Simulation summary

Crystal & Space group & observed & Method & Bulk modulus [GPa] \\
\hline
In4P3Sb & Amm2 & - & DFT-LDA & 63 \\
hexagonal boron nitride & - & bulk modulus = 27.4 GPa (hexagonal layered, AA' stacking, 300 K, high-pressure powder XRD in diamond anvil cell) & rev-vdW-DF2 & 138 \\